First-principles data

At the DFT-PBEsol level, Sc4Se3STe2 in C2 (under biaxial strain of +1% in the (010) plane) shows a volume of 25.7 Å³/atom.

At the PET-MAD-S 1.6 (machine-learned potential) level, ordered MgTe0.75S0.25 in P-43m shows a volume of 30.6 Å³/atom.

At the DFT-PBEsol level, NaScAg2Cl6 in R3 (under biaxial strain of -0.75% in the (0001) plane) shows a volume of 23.1 Å³/atom.

According to HISS, HfPdAgAl in F-43m has a volume of 16.9 Å³/atom.

At the rVV10 level, C3FN in P21/m shows a volume of 14.6 Å³/atom.

At the DFT-r2SCAN level, YSc6InN8 in Cmmm shows a volume of 12.0 Å³/atom.

According to vdW-DF3-opt1, PtNiRu2 in P4/mmm has a volume of 13.2 Å³/atom.

At the DFT-r2SCAN level, TiSiC2 in Cm shows a volume of 11.7 Å³/atom.

According to PET-OMAD-S (machine-learned potential), VW in Cmmm has a volume of 14.4 Å³/atom.

According to HSEsol+SOC, double perovskite tricalcium tungstate has a volume of 12.5 Å³/atom. Experimentally, it has a volume of 12.91 Å³/atom (diffraction).

At the SevenNet-l3i5 (machine-learned potential) level, TiMnPt2 in I4/mmm shows a volume of 15.2 Å³/atom.

According to PET-OMat-S (machine-learned potential), NbRh2Cu in P4/mmm has a volume of 14.4 Å³/atom.

At the rVV10 level, C6N6O3 in P63/m (at 4 GPa) shows a volume of 10.9 Å³/atom.

At the optPBE-vdW level, Nb11Os in Immm (external pressure of 3 GPa) shows a volume of 17.5 Å³/atom.

According to DFT-PBEsol, Ba2TiSnO6 in Amm2 has a volume of 13.4 Å³/atom.

At the DFT (LDA) level, BaMgBO3F in P-6 shows a volume of 12.9 Å³/atom.

At the AM05 level, RhPdAg4 in Pmmm shows a volume of 15.6 Å³/atom.

According to DFT-PBEsol, LiTaOsPb in F-43m has a volume of 16.2 Å³/atom.

At the r2SCAN+D3(BJ) level, ordered PtSe1.2Te0.8 in P3m1 shows a volume of 22.1 Å³/atom.

At the DFT (LDA) level, Sn2Ge2S3Se in Cm (under biaxial strain of +2% in the (001) plane) shows a volume of 22.5 Å³/atom.

At the DFT-PBEsol level, BeHg4STe4 in Imm2 shows a volume of 29.7 Å³/atom.

According to SevenNet-0 (machine-learned potential), Mg2La2Ag3AuIn2 in C2 has a volume of 24.2 Å³/atom.

According to DFT-HSE06, AgCoZnGa in F-43m has a volume of 14.8 Å³/atom.

According to MACE-MPA-0 (machine-learned potential), LiScSTe in P3m1 has a volume of 24.2 Å³/atom.